[LDA (VWN)] RuPdPtCo [Pmmm], in the CoPtPdNi lattice: DOS within ~0.2 eV of EF = 1.639 states/eV per atom, ⟨vF⟩ = 3.028 10⁵ m/s, degree of spin polarisation around EF = -13.66 %, largest on-site spin moment = 1.327 μB
[SCAN] HfCoLa2O6 [P4/mmm]: DOS within ~0.2 eV of EF = 0.097 states/eV per atom, degree of spin polarisation around EF = 59.12 %
[GGA-PBEsol] indium metal [I4/mmm]: DOS within ~0.2 eV of EF = 0.451 states/eV per atom, ⟨vF⟩ = 15.25 10⁵ m/s, polycrystalline shear modulus in the Voigt-Reuss-Hill approximation = 4.38 GPa, Hill Young's modulus EH = 12.73 GPa, elastic constant C11 = 49.66 GPa, elastic constant C12 = 40.10 GPa; vs lab value: shear modulus = 3.6 GPa, Young's modulus = 12.7 GPa, C11 = 44.5 GPa (single crystal, 293 K), C12 = 39.5 GPa (single crystal, 293 K)
[GGA-PBEsol] Bi2VCr [P-3m1]: DOS within ~0.2 eV of EF = 0.920 states/eV per atom, degree of spin polarisation around EF = 57.18 %, largest on-site spin moment = 2.981 μB